DFT results

Experiment gives unstrained PtSn2 (Fm-3m) a volume of 22.19 Å³/atom (diffraction). With r²SCAN+SOC, we obtain for fluorite-type PtSn<sub>2</sub> (ε<sub>biax</sub> = +1.5% in the (111) plane) a mean atomic volume of 22.9 Å3/atom.
With HSE06 hybrid DFT, we obtain for As<sub>3</sub>In<sub>5</sub>S<sub>3</sub> [Pmm2] (ε<sub>biax</sub> = +1.2% in the (010) plane) a calculated minimum direct energy gap of 1.056 eV, a strain energy of 2.074 meV/atom and an avg. in-plane stress (+ = tension) of 0.989 GPa.